Computed values

Pb₃GeSn₂ (#156); DFT (PBE); density of states within about 0.2 eV of the Fermi level: 0.222 states/eV per atom
CaZrPd₄P₄ (#12), (100) in-plane biaxial strain of +1%; DFT (r2SCAN); lattice constant a: 10.61 Å; lattice constant b: 4.047 Å; lattice constant c: 8.167 Å; density: 6.981 g/cm³; mean distance to the nearest neighbour: 2.437 Å; shortest distance from Ca to its first shell of neighbours: 3.110 Å
HgMg₂SeTe₂ (#119); WC; volume: 31.1 Å³ per atom
NaBaZrBiO₆ (#216), (001) in-plane biaxial strain of +1%; vdW-DF-C09; calculated smallest direct gap: 1.112 eV
ScNi₆C₂Te₂ (#6); DFT (PBEsol); lattice constant a: 6.442 Å; lattice constant b: 3.600 Å; lattice constant c: 7.035 Å; density: 7.143 g/cm³; mean distance to the nearest neighbour: 2.019 Å; β of the conventional cell: 105.4 °
TaSi₄C₅ (#44); DFT (PBE); density of states within about 0.2 eV of the Fermi level: 0.194 states/eV per atom
ordered Si₀.₅Ge₀.₅ (#51); SevenNet-l3i5 (machine-learned potential) (remark: without LO-TO splitting); top optical phonon: 456 cm⁻¹ [experiment: Si0.5Ge0.5 (diamond-type random alloy, Fd-3m): highest zone-centre phonon 490 cm⁻¹ (film, 300 K, Raman scattering)]
MnCd₂S₃ (#119); hybrid DFT (HSE06); calculated band gap: 2.54 eV
PbTiO2Se (P4/mmm); SevenNet-0 (machine-learned potential); bulk modulus: 117 GPa
RuAl₂Co (#225), at a pressure of 10 GPa; DFT (PBEsol); lattice constant a: 5.726 Å; density: 7.571 g/cm³; mean distance to the nearest neighbour: 2.479 Å; shortest distance from Al to its first shell of neighbours: 2.479 Å; longest distance from Al to its first shell of neighbours: 2.479 Å; change in volume: -4.400 %
TaNb₂N₃ (#187), (0001) in-plane biaxial strain of +2.25%; DFT-LDA; calculated band gap: 0.00 eV
SnGe₁₀Si (#6), applied [001]–[010] shear of +2.25%; GFN1-xTB (tight binding); density of states within about 0.4 eV of the Fermi level: 0.078 states/eV per atom; energy relative to the unstrained cell: 1.187 meV/atom; shear stress: 0.667 GPa
HfSn2SSe5, sheet, +0.5% uniaxial strain along a shortest lattice vector; DFT (PBE) (remark: doubtful); ionization potential: 5.99 eV
wurtzite CdSe, (0001) in-plane biaxial strain of +0.75%; vdW-DF-C09; volume: 28.2 Å³ per atom [experiment: unstrained CdSe (P63mc): volume 28.05 Å³/atom (diffraction)]
fcc Au; DFT (PBEsol); bulk modulus: 174 GPa [experiment: bulk modulus 169 GPa (298 K)]
HfSn₂GeO₈ (#10); DFT (PBE); hole mass (harmonic mean over directions): 1.708 m_e
NbSeTe (#164); PBE+D3(BJ); density: 7.090 g/cm³; mean distance to the nearest neighbour: 2.656 Å
ordered Sc₀.₅In₀.₅N (#129); DFT (PBE); lattice constant a: 3.261 Å; lattice constant c: 9.235 Å; density: 6.350 g/cm³; mean distance to the nearest neighbour: 2.248 Å
Zr₂CO (#166); SevenNet-l3i5 (machine-learned potential) (remark: without LO-TO splitting); top optical phonon: 557 cm⁻¹
KLiBr3 (R-3c); PET-OMat-S (machine-learned potential); volume: 29.2 Å³ per atom
AgLi₂Sb (#225); PBE+D4; density of states within about 0.2 eV of the Fermi level: 0.287 states/eV per atom; mean Fermi velocity: 6.380 10⁵ m/s; elastic constant C11: 44.85 GPa; elastic constant C12: 51.85 GPa; elastic constant C44: 45.45 GPa
ScSbSeTe₂ (#11), (001) in-plane biaxial strain of -1.5%; r2SCAN+D3(BJ); lattice constant a: 7.273 Å; lattice constant b: 3.990 Å; lattice constant c: 10.57 Å; density: 5.604 g/cm³; mean distance to the nearest neighbour: 2.760 Å; shortest distance from Sc to its first shell of neighbours: 2.663 Å
hcp La (#194); DFT (PBEsol) (remark: doubtful); density of states within about 0.2 eV of the Fermi level: 1.825 states/eV per atom
Pb₂Cd₂SnTe₅ (#160), (0001) in-plane biaxial strain of -1.5%; DFT (r2SCAN); lattice constant a: 4.402 Å; lattice constant c: 55.50 Å; density: 7.468 g/cm³; mean distance to the nearest neighbour: 3.125 Å; shortest distance from Pb to its first shell of neighbours: 3.218 Å; longest distance from Pb to its first shell of neighbours: 3.232 Å
Ga₃Li (#221), (111) in-plane biaxial strain of -2.4%; DFT (PBEsol); density of states within about 0.2 eV of the Fermi level: 0.329 states/eV per atom; energy relative to the unstrained cell: 5.459 meV/atom; mean in-plane stress, positive in tension: -2.531 GPa
CuPt-ordered In₀.₅Ga₀.₅As, (0001) in-plane biaxial strain of -1%; hybrid DFT (HSE06); calculated band gap: 0.24 eV [experiment: In0.5Ga0.5As (alloy): band gap 0.8 eV (polycrystal, 100 K, direct, n = 5e16 to 2.5e18 cm-3, photoconductivity)]
ordered Hf₀.₇₅Ti₀.₂₅N (#166), (101̄0) in-plane biaxial strain of +0.8%; DFT (PBE); strain normal to the (10-10) plane: -0.549 %
SrSi₆N₈ (#44), uniaxially strained by -4.5% along [001], zero transverse strain; DFT (r2SCAN); uniaxial stress, positive in tension: -18.20 GPa
α-quartz SiO2 (P3221), +2% biaxial strain in the (0001) plane; DFT (PBEsol); volume: 13.4 Å³ per atom [experiment: unstrained SiO2 (P3221): volume 12.56 Å³/atom (diffraction)]
Ga₃BP₄ (#160); DFT (r2SCAN); mean electron mass: 0.24 electron masses
MoCrSe₆ (#6), at a pressure of 3 GPa; rVV10; volume: 25.4 Å³ per atom
RbO₄Cl (#216), (001) in-plane biaxial strain of +2.4%; DFT (PBE); density: 2.484 g/cm³; mean distance to the nearest neighbour: 1.764 Å; shortest distance from Cl to its first shell of neighbours: 1.471 Å; longest distance from Cl to its first shell of neighbours: 1.471 Å; strain normal to the (001) plane: -1.784 % [experiment: unstrained RbO4Cl (Pnma): density 3.04 g/cm³ (298 K)]